Computed values

| compound | space group | system | experimental value | method | remark | result |
|---|---|---|---|---|---|---|
| wurtzite-derived Mg₂PN₃ | - | - | volume 10.87 Å³/atom (diffraction) | HSE | - | atomic volume 10.7 Å^3/atom |
| InAl7As7P | Cm | - | - | GGA-PBEsol | - | enthalpy of formation -0.41 eV atom⁻¹ |
| hexagonal V₂MoS₄Se₂ | P-6m2, hexagonal | - | - | DFT-LDA | doubtful: it includes the strain energy of another functional's geometry | enthalpy of formation -1.04 eV atom⁻¹ |
| triclinic ZnTl₃AsSe₄ | P1, triclinic | (001) plane strained biaxially by +1%, remaining dimensions unchanged | - | HSE | - | nearest-neighbor distance averaged over all atoms 2.569 angstrom; smallest first-neighbour distance of thallium 2.658 angstrom; maximum distance from Tl to its first-shell neighbors 2.721 angstrom |
| monoclinic Y₃Sc₂SiTe₅ | C2/m, monoclinic | (010) plane strained biaxially by +1.6%, remaining dimensions unchanged | - | HSEsol+SOC | - | calculated bandgap 0.00 eV |
| tetragonal Li₂MnCl₄ | I-42m, tetragonal | +0.8% equibiaxial strain in (001) | - | GGA-PBEsol | - | atomic volume 23.5 Å^3/atom |
| hexagonal W₃Te₄ | P6₃/m, hexagonal | - | - | HSEsol | - | calculated bandgap 0.00 eV |
| cubic ordered V₆GaSi₀.₅Ge₀.₅ | Fm-3, cubic | - | - | vdW-DF2 | - | electronic density of states near the Fermi level (within about 0.4 eV) 1.406 states/eV per atom |